{"formula": "CoRu3V4", "sg": "#123", "case": "(110) slab, 4.2 Å film", "xc": "GGA-PBEsol", "calculated band gap [eV]": 0.00}
{"formula": "MgPbSe3Sn", "sg": "#156", "xc": "HSE06", "calculated band gap [eV]": 0.55}
{"formula": "Hf3N4 (trihafnium tetranitride)", "sg": "#12", "case": "(001) slab, 16.2 Å film", "xc": "HSEsol", "calculated band gap [eV]": 1.95, "measured": "bulk Hf3N4 (cubic Th3P4 type, I-43d): band gap 1.8 eV (nearly direct; spectroscopy combined with theory, soft X-ray spectroscopy)"}
{"formula": "Co2FePt", "sg": "#99", "case": "(110) slab, 5.6 Å film", "xc": "HSE06", "calculated band gap [eV]": 0.00}
{"formula": "AgHfZn", "case": "(11-20) film, about 9 Å thick", "xc": "HSE06", "calculated band gap [eV]": 0.00}
{"formula": "FeNi8Pt2", "case": "(100) film, about 12 Å thick (on the ordered crystal's own axes)", "xc": "HSE06", "calculated band gap [eV]": 0.00}
{"formula": "FeCr2S4", "sg": "C2/m", "case": "(010) surface, 7.8 Å film", "xc": "r²SCAN", "remark": "doubtful: the cell isn't fully relaxed", "calculated band gap [eV]": 0.00}
{"formula": "Co2IrNi", "case": "(11-20) film, about 8 Å thick, with Ru for the outermost Co", "xc": "HISS", "calculated band gap [eV]": 0.00}
{"formula": "Ba3BiAsS8", "sg": "P3m1", "xc": "sX-LDA", "calculated band gap [eV]": 1.03}
{"formula": "Ca4GeS5", "case": "(100) film, about 9 Å thick (on the ordered crystal's own axes), with Pb for the outermost Ca", "xc": "HSE06", "calculated band gap [eV]": 2.42}
{"formula": "AuIr2Zn3", "sg": "#123", "xc": "GGA-PBEsol", "calculated band gap [eV]": 0.00}
{"formula": "CrCu2Na2Te4", "sg": "#12", "case": "(010) slab, 5.9 Å film", "xc": "HSE06", "remark": "doubtful", "calculated band gap [eV]": 0.23}
{"formula": "AsS5Sc4Y2", "sg": "#1", "xc": "r2SCAN+SOC", "calculated band gap [eV]": 0.00}
{"formula": "HfZrWTiTe8", "sg": "C2", "xc": "r2SCAN+rVV10", "calculated band gap [eV]": 0.00}
{"formula": "Al2AuMg8", "sg": "#71", "case": "(001) slab, 14.3 Å film", "xc": "r²SCAN", "calculated band gap [eV]": 0.00}
{"formula": "Ba2MgS2I2", "sg": "I4/mmm", "case": "(100) surface, 12.4 Å film", "xc": "HSE06", "calculated band gap [eV]": 2.97}
{"formula": "CrNbO6Sr2", "sg": "#225", "xc": "HSE06", "remark": "not the ground state", "calculated band gap [eV]": 3.28, "measured": "band gap 2.36 eV (diffuse reflectance)"}
{"formula": "GeRh2Zn", "sg": "#225", "case": "(110) slab, 6.3 Å film", "xc": "r2SCAN+D3(BJ)-ATM", "calculated band gap [eV]": 0.00}
{"formula": "ordered Hf0.5Zr0.5PtS4", "sg": "#10", "xc": "AK13", "calculated band gap [eV]": 1.44}
{"formula": "Cu3InO2", "sg": "#64", "xc": "HSE06", "calculated band gap [eV]": 0.00}
{"formula": "AuIn", "sg": "#63", "case": "(001) slab, 6.4 Å film", "xc": "GGA-PBEsol", "calculated band gap [eV]": 0.00, "measured": "bulk AuIn (phase not stated): band gap 0 eV (a metal, no gap)"}
{"formula": "TaNb2Mo5", "sg": "I4/mmm", "case": "(100) surface, 11.2 Å film", "xc": "HSE12s", "calculated band gap [eV]": 0.00}
{"formula": "AgSn", "sg": "#194", "xc": "SCAN", "calculated band gap [eV]": 0.00}
{"formula": "AuSb", "sg": "#225", "case": "(110) slab, 8.0 Å film", "xc": "GGA-PBEsol", "calculated band gap [eV]": 0.00}